Ti2Nb (I4/mmm, tetragonal), (001) facet, 13.1 Å thick | HISS | calculated electronic band gap: 0.0 eV; vs lab value: bulk Ti2Nb (phase not stated): band gap 0 eV (a metal, no gap)
HfZrCSi (P4/mmm, tetragonal), (110) facet, 5.0 Å thick | MS-B86bl (remark: doubtful: it includes the strain energy of another functional's geometry) | surface energy σ: 0.9 J/m^2
NaAgGaBO4 (I-4, tetragonal) | HSE03 | formation energy referenced to the I-4 phases of Ag2GaBO4 and Na2GaBO4: -3.999 meV atom⁻¹
kesterite-type Cu2ZnSnSe4, Co substitutional on Sn (Co_Sn), 1/5 substitution | r2SCAN+rVV10 (remark: doubtful: the moment doesn't fit the electron count, so bands are partly filled on this k-mesh) | net μ_spin per cell: 1.222 μ_B | maximum spin magnetic moment on a single atom: 2.147 μ_B
AgAl6 (R-3m, rhombohedral), neutral Al self-interstitial (Al_i), Ag-rich case, periodic cell with 28 atoms | hybrid DFT (HSE06) (remark: doubtful: it includes the strain energy of another functional's geometry) | formation enthalpy: 4.0 eV
famatinite Cu3SbS4, P substitutional on Sb (P_Sb), 1/4 substitution | hybrid DFT (HSE06) (remark: doubtful: it includes the strain energy of another functional's geometry) | energy of substitution: -0.4 eV
Sc3CoAl3Sn2 (P31m, trigonal), neutral Al vacancy (V_Al), relative to the pure elements, supercell of 27 atoms | r2SCAN+rVV10 | formation enthalpy: 2.1 eV
TlSe-type KInS2, (101) facet, 12.6 Å thick | DFT-PBEsol | ionization potential (IP): 4.7 eV
Mn3Fe (I4/mmm, tetragonal), (100) facet, 3.5 Å thick | hybrid DFT (HSE06) (remark: doubtful: the cells may differ in a second way, such as a distortion that only some of them made, so their differences needn't come from the stated change) | electron work function: 3.6 eV
Hf2Pt3S7Se3 (Cm), sheet, 1 layer | r2SCAN+rVV10 | CBM effective mass: 0.51 mₑ
rhombohedral LaGaO3 (R-3c, rhombohedral), Nd substitutional on La (Nd_La), dopant: Nd, 12.5% | hybrid DFT (HSE06) (remark: doubtful) | calculated largest Eg near the Fermi energy: 5.047 eV; vs lab value: undoped LaGaO3 (Pnma): band gap 4.4 eV
Pd6Ge2As (P-62m), (10-10) surface, 5.9 Å film | r2SCAN+rVV10 | DOS within ~0.2 eV of EF: 0.401 states/eV per atom
Cd3Se2Te (Fdd2, orthorhombic), (010) facet, 13.2 Å thick | DFT (r2SCAN) | ionization potential (IP): 5.8 eV
NiAl2O4 (I41/amd), Zr substituting for Ni, 1 in 4 | DFT (r2SCAN) (remark: doubtful: the cells may be in different spin or electronic states, so their differences needn't come from the stated change) | energy of substitution: -4.3 eV
Ti3ZnO (Cmcm, orthorhombic), neutral Zn vacancy (V_Zn), relative to the pure elements, supercell of 30 atoms | DFT (LDA) (remark: doubtful: it includes the strain energy of another functional's geometry) | formation enthalpy: 2.6 eV
In6P3AsSb2 (Pm), neutral In vacancy (site 4 of 6), 24-atom cell | DFT (r2SCAN) | calculated energy gap between occupied and unoccupied states: 0.000 eV
TiPt2Se3Te3 (P3m1, trigonal) | r2SCAN+D3(BJ) | DOS within ~0.4 eV of EF: 0.387 states/eV per atom | spin polarisation in the vicinity of the Fermi level: 37.77 % | maximum spin magnetic moment on a single atom: 0.366 μ_B
RuIr2Si2 (P-3m1, trigonal), (10-11) facet, 11.4 Å thick | DFT (r2SCAN) | DOS within ~0.2 eV of EF: 0.557 states/eV per atom
In2AsSb (Pmc21), neutral O interstitial, 32-atom cell, from the pure elements | DFT (LDA) (remark: doubtful: it includes the strain energy of another functional's geometry) | formation enthalpy: -1.3 eV
Al3PAs2 (C2, monoclinic) | DFT-PBEsol | calculated lowest direct band-gap energy E_dir: 1.342 eV
Ca2Cu4Ga3Si (P-4m2, tetragonal) | PBEsol+D3 (remark: doubtful: it includes the strain energy of another functional's geometry) | formation energy from the elements: -0.3 eV atom⁻¹
SnSb3 (Pmm2, orthorhombic), As substitutional on Sb (As_Sb) (next to 2 Sb and 4 Sn), 1/24 substitution | hybrid DFT (HSE06) (remark: doubtful: it includes the strain energy of another functional's geometry) | energy of substitution: -0.1 eV
Pb4AsI5 (P-1) | DFT (r2SCAN) | lattice parameter a: 4.533 Å | length of lattice vector b: 9.103 Å | c-axis lattice parameter: 10.29 Å
TlSe-type In0.5Ga0.5Te, Si substitutional on In (Si_In), 1/8 substitution | hybrid DFT (HSE06) | calculated energy gap between occupied and unoccupied states: 0.000 eV